Calculated properties

MACE-MPA-0 (machine-learned potential) gives LuNi$_{4}$Ga$_{2}$Al intermetallic in R-3m (-1% biaxial strain in the (10-10) plane) an energy relative to the unstrained cell of 0.900 meV/atom and a mean in-plane stress, positive in tension of -1.034 GPa.
r2SCAN predicts that cerium platinum silicide (CePtSi) in I4$_{1}$md (at 4.5 GPa) has a volume of 20.0 Å³/atom.
r2SCAN gives MnFe2Ni in P4/mmm (+1.6% biaxial strain in the (001) plane) (remark: doubtful) a volume of 12.3 Å³/atom.
r2SCAN gives Y2Ag2HfZrS8 in C2/m a hole mass (harmonic mean over directions) of 0.441 m_e.
B3LYP predicts that Cd3Mg3SSe5 in Cm has a theoretical band gap of 2.78 eV.
HISS gives sodium manganese sulfide (Na$_{2}$MnS$_{2}$) in Ibam (on the lattice of Na2CoS2) (remark: doubtful: it relaxed to a cell whose proportions differ from the given one's by over 8%) a net moment of 1.00 μB/atom.
MACE-MPA-0 (machine-learned potential) predicts that Ta2MoOs in Fm-3m has an energy of formation of -0.40 eV/atom.
r2SCAN+D3(BJ) predicts that COSe in R3m (on the lattice of COS) has a bulk modulus of 13 GPa.
vdW-DF-cx gives orthorhombic PdTi martensite (-1.2% uniaxial strain along [100]) a density of states within about 0.2 eV of the Fermi level of 1.180 states/eV per atom and a mean Fermi velocity of 2.897 10⁵ m/s.
r2SCAN predicts that Cd4ZnS5 in I-4m2 (-2.4% biaxial strain in the (001) plane) has a volume of 23.8 Å³/atom.
PBEsol gives ferruccite (sodium tetrafluoroborate) (+2.4% uniaxial strain along [001]) a volume of 12.2 Å³/atom. Experimentally, unstrained NaBF4 (Cmcm) has a volume of 12.11 Å³/atom (diffraction).
rev-vdW-DF2 predicts that AuHSe in P-1 has a volume of 20.5 Å³/atom.
PBEsol predicts that SnCaC$_{2}$O$_{6}$ in R-3 has an energy of formation of -1.86 eV/atom.
HSE06 gives ZrNi$_{2}$In$_{3}$ intermetallic in P6/mmm (remark: doubtful: it includes the strain energy of another functional's geometry) an energy of formation of -0.10 eV/atom.
r2SCAN gives UCo$_{2}$Ni$_{2}$Pb intermetallic in Imm2 (remark: doubtful) a net moment of 0.28 μB/atom.
MACE-MPA-0 (machine-learned potential) gives L12 Pt$_{3}$Fe (at 7.5 GPa) (remark: not the ground state) a volume of 14.5 Å³/atom. Measurements on Pt3Fe (Pm-3m) at ambient pressure find a volume of 14.42 Å³/atom (diffraction).
GAM gives Cu$_{5}$Li$_{4}$ intermetallic in I4/mmm a volume of 13.9 Å³/atom.
PET-OMat-S (machine-learned potential) predicts that TaCoNiAl intermetallic in F-43m has an energy of formation of -0.43 eV/atom.
vdW-DF3-opt2 predicts that CrRh intermetallic in R-3m (remark: not the ground state; doubtful) has a volume of 12.7 Å³/atom.
r2SCAN+rVV10 gives GeTe (germanium telluride) in I4/mmm a theoretical band gap of 0.00 eV. As measured, GeTe (R3m) has an optical gap of 0.5 eV.
rev-vdW-DF2 gives MoNiCuAl intermetallic in P4mm a density of states within about 0.2 eV of the Fermi level of 0.509 states/eV per atom and a mean Fermi velocity of 4.645 10⁵ m/s.
PBEsol gives magnesium zinc mercury selenide (MgZn$_{2}$HgSe$_{4}$) in Aem2 a theoretical band gap of 0.81 eV.
MACE-MPA-0+D3(BJ) (machine-learned potential) predicts that magnesium zinc tin oxide (MgZnSnO$_{4}$) in Cm has a bulk modulus of 139 GPa.
MACE-MPA-0 (machine-learned potential) gives CuNbMo14 in Cmmm a bulk modulus of 281 GPa.
MACE-MPA-0 (machine-learned potential) gives CdNi2 in Pnma an energy of formation of 0.13 eV/atom.
optPBE-vdW gives BaCoBi$_{2}$ intermetallic in Cmcm (remark: doubtful: it includes the strain energy of another functional's geometry) an energy of formation of -0.34 eV/atom.
rVV10 predicts that C$_{6}$Al$_{2}$Cl$_{10}$N$_{2}$S$_{4}$ in P-1 (+1% uniaxial strain along [001]) has an energy relative to the unstrained cell of 0.054 meV/atom and a uniaxial stress, positive in tension of 0.063 GPa.
r2SCAN+rVV10 gives PtS2Cl6 in P-1 (at 2 GPa) a theoretical smallest direct gap of 2.019 eV.
HSE06 gives ZrTaGa$_{4}$ intermetallic in P6/mmm (on the lattice of ZrScGa4) a theoretical band gap of 0.00 eV.
r2SCAN predicts that stannite HgCu$_{2}$SiTe$_{4}$ in I-42m (+2% uniaxial strain along [100]) has an energy relative to the unstrained cell of 1.458 meV/atom and a uniaxial stress, positive in tension of 0.868 GPa.
PET-OMat-S (machine-learned potential) predicts that W2MoAl7Co in Cm has a shear modulus (Hill average) of 74.45 GPa, a Young's modulus (Hill average) of 191.5 GPa, a Poisson's ratio (Hill average) of 0.286, a longitudinal speed of sound in a polycrystal of 5.842 km/s, a transverse speed of sound in a polycrystal of 3.196 km/s and an elastic Debye temperature of 432.8 K.
LDA gives C$_{56}$H$_{62}$Sn$_{2}$ in P-1 (remark: doubtful: it includes the strain energy of another functional's geometry) an energy of formation of -0.03 eV/atom.